DFT results

Calculations on Hf2CuAl3 (space group P63/mmc) with DFT (r2SCAN) yield a V/N of 16.4 Å³ per atom.
With DFT (r2SCAN), we obtain for Zr3Ge5 (space group Cmcm) a density ρ of 7.18 g cm⁻³, a ΔE vs. competing phases of 5 meV/atom, an atomisation energy per atom of 5.24 eV atom⁻¹ and a DOS at EF of 0.28 per eV per atom.
With DFT (r2SCAN), we obtain for NiZnAl2 (space group Fm-3m) a magnetic moment per atom of 0.00 Bohr magnetons per atom.
Calculations on Ni5Al6O8(AsO4)4 (space group C2/m) with r2SCAN+U yield a V/N of 10.0 Å³ per atom.
Calculations on the (112) surface plane of Mg2NiIn8 (space group P4/mmm) (without spin polarization) with DFT (r2SCAN) yield a WF of 3.98 eV.
With DFT (r2SCAN), we obtain for the (02-21) surface plane of YRh3 (space group R-3m) a γ_surf of 1.98 J/m².
With r2SCAN+rVV10, we obtain for BaNd5Te8 (space group I-4) a density ρ of 6.99 g cm⁻³, a ΔE vs. competing phases of 35 meV/atom and a DOS at EF of 0.51 per eV per atom.
Calculations on GaAl3O6 (space group Ia-3) with DFT (r2SCAN) yield a magnetic moment per atom of 0.00 Bohr magnetons per atom.
With hybrid DFT (HSE06), we obtain for Li12OsMo5O24 (space group P1) (remark: the magnetic order is undecided) a magnetic moment per atom of 0.05 Bohr magnetons per atom.
With r2SCAN+rVV10, we obtain for rhombohedral CrCl3 (space group R-3) (remark: the magnetic order is undecided) a magnetic moment per atom of 0.75 Bohr magnetons per atom. In the lab, CrCl3 (R-3) shows a saturation moment per atom of 0.75 μB (rhombohedral low-temperature phase, in a saturating field, 2 K, magnetization).
With DFT (r2SCAN), we obtain for YZr8N9 (space group I4/mmm) a V/N of 12.3 Å³ per atom.
With DFT (r2SCAN), we obtain for Sc2InO (space group Cmcm) a V/N of 17.5 Å³ per atom.